Computed values

formula	symmetry	system	measured	functional	remark	result
AlB2N2P	#44	-	-	MS2	-	DOS within ~0.2 eV of EF 0.119 states/eV per atom
PdCaPO6	#149	lattice parameters set to BaPdPO6 values	-	DFT-PBEsol	doubtful: the average over energy may be far from the value at the Fermi level itself, and can even change the other way	DOS within ~0.2 eV of EF 0.629 states/eV per atom
BiIn4	#164	shear strain of +3.6% between the [0001] and [11-20] directions	-	DFT (r2SCAN)	-	DOS within ~0.2 eV of EF 0.408 states/eV per atom; energy difference ΔE with respect to the unstrained lattice 1.238 meV/atom; shear component of the stress tensor 0.356 GPa
PbSiSb2	#156	-	-	DFT-PBEsol	-	DOS within ~0.2 eV of EF 0.272 states/eV per atom; average vF 6.943 10⁵ m/s
TaNbW4	C2/m	-	-	DFT-PBEsol	-	DOS within ~0.2 eV of EF 0.370 states/eV per atom
ZnMg5	#38	-	-	DFT (r2SCAN)	-	DOS within ~0.2 eV of EF 0.307 states/eV per atom
potassium	#229	-	shear modulus = 1.3 GPa (bcc), Young's modulus = 3.4 GPa, C11 = 4.16 GPa (6 K), C12 = 3.18 GPa (bcc, single crystal)	DFT (LDA)	-	DOS within ~0.2 eV of EF 0.730 states/eV per atom; average vF 8.299 10⁵ m/s; shear modulus (VRH average) 2.93 GPa; Hill Young's modulus EH 7.77 GPa; C11 9.90 GPa; C12 6.33 GPa
Au3CuLa2Sb4	#115	-	-	DFT-PBEsol	doubtful	DOS within ~0.2 eV of EF 0.295 states/eV per atom
tin selenide	#221	-	-	WC	-	DOS within ~0.2 eV of EF 0.512 states/eV per atom
TaZrS2Te2	#156	-	-	WC	-	DOS within ~0.2 eV of EF 0.599 states/eV per atom
YbIn	Pm-3m	-	-	TPSS	doubtful	DOS within ~0.2 eV of EF 0.445 states/eV per atom
ZnSn3Te4	#166	-	-	mBEEF	-	DOS within ~0.2 eV of EF 0.142 states/eV per atom